DFT results

We ran PET-OMat-S (machine-learned potential) on Si3CoPt4 (C2/m) and found that its lowest optical phonon at the zone centre (negative if imaginary) is 70.75 cm⁻¹.
We ran LDA on tetragonal Fe5Ga4Mn (P4/mmm, No. 123) (shear strain of +1.12% between the [100] and [001] directions) and found that its magnetic moment is 0.42 μB/atom.
When tetragonal Ag2Si2U (I4/mmm, No. 139) is calculated with MACE-MPA-0 (machine-learned potential), the shear modulus (Hill average) is 48.67 GPa, the Young's modulus (Hill average) is 127.0 GPa, the highest zone-centre vibration of the computed cell is 464.3 cm⁻¹, the Poisson's ratio (Hill average) is 0.305, the longitudinal speed of sound in a polycrystal is 4.351 km/s and the transverse speed of sound in a polycrystal is 2.305 km/s.
We ran MACE-MPA-0 (machine-learned potential) on tetragonal Al6CrZr (P4/mmm, No. 123) (remark: without LO-TO splitting) and found that its highest zone-center phonon is 359 cm-1.
We ran vdW-DF-C09 on rhombohedral aluminum carbide and found that its calculated smallest direct gap is 1.955 eV.
Experiment gives C26H12S8 (P-1) at ambient pressure a volume of 12.85 Å³/atom (113 K, diffraction). When triclinic C26H12S8 (P-1, No. 2) (P = 1 GPa) is calculated with rVV10, the volume is 11.8 Å³/atom.
We ran PET-OMat-S (machine-learned potential) on trigonal Al2GaSb3 (P3m1, No. 156) and found that its elastic constant C44 is 25.55 GPa, its Poisson's ratio (Hill average) is 0.250, its Vickers hardness (empirical estimate) is 4.349 GPa, its longitudinal speed of sound in a polycrystal is 4.390 km/s, its transverse speed of sound in a polycrystal is 2.534 km/s and its elastic Debye temperature is 269.1 K.
When trigonal CaO6PbTe (P312, No. 149) is calculated with MACE-MPA-0 (machine-learned potential), the bulk modulus is 86 GPa.
We ran HSE06@PBE on tetragonal ordered Sn0.625Ge0.375O (P4mm, No. 99) ((001)-plane biaxial strain: +1.5%, cell clamped out of plane) and found that its calculated band gap is 0.98 eV.
We ran HSE06 on tetragonal NbO4Pb2 (I4/mmm, No. 139) (in the Ba2NbO4 lattice) and found that its density of states within about 0.2 eV of the Fermi level is 0.344 states/eV per atom.
We ran HSE06 on Cr2Ta2C3 (C2/m) and found that its bulk modulus is 277 GPa.
We ran MACE-MPA-0 (machine-learned potential) on trigonal AsCaO6Sb (P-31m, No. 162) and found that its lowest optical phonon at the zone centre (negative if imaginary) is 69.18 cm⁻¹.
We ran MS0 on triclinic O10Os9 (P-1, No. 2) (remark: doubtful: it includes the strain energy of another functional's geometry) and found that its formation energy is -0.04 eV/atom.
When tetragonal germanium tetrabromide (GeBr4) (I-42m, No. 121) (P = 4.5 GPa) is calculated with r2SCAN+D3(BJ), the electron effective mass is 0.70 m_e.
In the lab, FeSi2 (Cmce) at ambient pressure shows a band gap of 0.88 eV (thermal gap extrapolated to 0 K, intrinsic range, resistivity vs temperature). We ran M08-SO on FeSi2 (Cmce) (at 2 GPa) and found that its calculated band gap is 3.81 eV.
We ran r2SCAN+rVV10 on tetragonal Ba2O4Sc (I4/mmm, No. 139) and found that its density of states within about 0.2 eV of the Fermi level is 1.150 states/eV per atom.